DFT results

Task: estimate the MS2 result for VTiZrN3 (#156) (uniaxial strain ε = +0.8% along [1-100]).
Answer: electronic DOS in a window of about ±0.2 eV centered on the Fermi energy 0.502 states/eV per atom

Q: What does PET-OMat-S (machine-learned potential) give for Al2Ga2N3P (#6)?
A: The formation energy is -0.64 eV/atom.

Task: estimate the PBEsol result for Fe2KAs2 (#139) (uniaxial strain ε = -0.5% along [100]).
Answer: electronic DOS in a window of about ±0.2 eV centered on the Fermi energy 0.843 states/eV per atom, spin polarisation near the Fermi level -64.91 %, maximum local spin moment 0.820 μ_B, energy difference ΔE with respect to the unstrained lattice 0.058 meV atom⁻¹ and axial stress under uniaxial loading (tensile positive) -0.254 GPa

Q: What does PBE+D3(BJ) give for 3R-WS2 (uniaxial strain ε = -1.6% along [11-20])?
A: The cell volume per atom is 17.2 Å³/atom.
When unstrained WS2 (R3m) is measured, the volume is 17.74 Å³/atom (diffraction).

Task: estimate the PBE result for TiHfCr2N4 (#10) (+3.6% shear deformation between [100] and [010]).
Answer: net spin moment 0.51 μB per atom

Q: What does r2SCAN give for SnSi3O8 (#5) (under 9 GPa)?
A: The calculated lowest direct bandgap is 3.918 eV.

Task: estimate the LDA result for CoIrMn2 (#12) (under 5 GPa) (remark: not the ground state).
Answer: electronic DOS in a window of about ±0.2 eV centered on the Fermi energy 1.544 states/eV per atom, average band velocity magnitude at E_F 2.807 10⁵ m/s and maximum local spin moment 0.001 μ_B

Task: estimate the PBE result for Al2O3 (R-3m) (on the lattice of V2O3).
Answer: calculated lowest direct bandgap 2.175 eV
When unstrained Al2O3 (corundum, R-3c) is measured, the band gap is 9.1 eV (300 K, normal-incidence specular reflectance).

Q: What does rev-vdW-DF2 give for Mo3WSe2Te6 (#156) (uniaxial strain ε = +3% along [1-100])?
A: The cell volume per atom is 24.5 Å³/atom.

Task: estimate the HSE06@PBE result for Ge3Si3N8 (#146) (+4.5% shear deformation between [0001] and [11-20]).
Answer: calculated band-gap energy 4.46 eV

Task: estimate the HSE06 result for SiP (#12).
Answer: calculated lowest direct bandgap 1.609 eV
In experiments on SiP (Cmc21), the band gap is 1.71 eV.

Q: What does GW (G₀W₀@PBE) give for AlGaAs2 (#31)?
A: The calculated lowest direct bandgap is 1.823 eV.